DFT results

Q: What does MACE-MPA-0 (machine-learned potential) give for FeMn<sub>2</sub>Pt<sub>2</sub>Ni<sub>4</sub> intermetallic (space group Immm) (remark: not the ground state)?
A: The formation energy from the elements is -0.1 eV per atom.

Task: estimate the r2SCAN meta-GGA result for SrCa<sub>3</sub>Te<sub>2</sub>S<sub>2</sub> (space group Cmmm) (-1.5% biaxial strain in the (001) plane).
Answer: atomic volume 29 Å^3/atom

Q: What does GGA-PBEsol give for SnSi<sub>2</sub>Ge<sub>3</sub> (space group P3m1)?
A: The single-crystal elastic constant C33 is 143.2 GPa, the single-crystal elastic constant C44 is 39.19 GPa, the ν<sub>VRH</sub> is 0.246, the calculated Vickers hardness (empirical relation) is 6.269 GPa, the longitudinal acoustic velocity (polycrystalline average) is 5.172 km s⁻¹ and the transverse sound velocity v<sub>t</sub> of the polycrystalline aggregate is 3.002 km s⁻¹.

Experimentally, Cu2ZnGeSe4 (I-42m) has a volume of 21.73 Å³/atom (diffraction).
Task: estimate the r2SCAN meta-GGA result for Cu2ZnGeSe4 (space group I-4).
Answer: atomic volume 22 Å^3/atom

In the lab, CrSi2 (P6222) shows a volume of 12.02 Å³/atom (diffraction).
Task: estimate the GGA-PBEsol result for C40 CrSi2 (space group P6222).
Answer: atomic volume 12 Å^3/atom

When MgZn2O3 (alloy, P63mc) is measured, the band gap is 3.99 eV (film, optical transmission).
Q: What does HSE06 hybrid DFT give for MgZn<sub>2</sub>O<sub>3</sub> (magnesium zinc oxide) (space group P3m1) (at 15 GPa)?
A: The theoretical lowest direct band-gap energy E<sub>dir</sub> is 3.211 eV.

Q: What does DFT-LDA give for Ni6InSb (space group P-6m2)?
A: The formation energy from the elements is -0.2 eV per atom.

Q: What does HSE06 hybrid DFT give for In<sub>2</sub>SnPb intermetallic (space group I-4m2) (+2% uniaxial strain along [010])?
A: The DOS near E<sub>F</sub> (about ±0.2 eV) is 0.471 states/eV per atom and the uniaxial stress (tension positive) is 0.173 GPa.

Task: estimate the SevenNet-0 (machine-learned potential) result for Lu<sub>2</sub>NbBiO<sub>8</sub> (lutetium niobium bismuth oxide) (space group C2) (remark: without LO-TO splitting).
Answer: highest phonon wavenumber at q = 0 (without LO–TO splitting) 736 cm-1

Q: What does GGA-PBEsol give for In4AlPAs4 (space group Imm2) (+3% uniaxial strain along [100], other dimensions held)?
A: The E(ε) − E(0) is 7.584 meV per atom and the uniaxial stress (tension positive) is 2.967 GPa.

Task: estimate the optPBE-vdW result for Sb<sub>2</sub>Te<sub>5</sub> (space group Fdd2) (remark: doubtful: it relaxed to a cell whose proportions differ from the given one's by over 8%).
Answer: m<sub>e</sub>* 0.34 m_0

Q: What does PBEsol+DMFT give for Pd<sub>6</sub>InSb (palladium indium antimonide) (space group P-6m2)?
A: The max. long-lived d moment (PM state) is 0.016 μ_B, the largest unscreened (instantaneous) d-shell local moment is 0.678 μ_B and the QP mass enhancement is 1.035.